Simulation summary

Crystal; Symmetry; experiment; Theory; Debye temperature from elastic constants [K]
P1 W1; P-6m2; P1 W1 (Pnma): Debye temperature 472 K (single crystal, calorimetric, low-temperature specific heat); r²SCAN; 481.3
Ge1 Hf1 Zn2; P4/mmm; -; HSE06; 324.6
I6 Li1 Na1 Sn2; R3; -; r²SCAN; 105.6
Ge1 Mo1 Ru1; P-6m2; -; HSE06; 430.4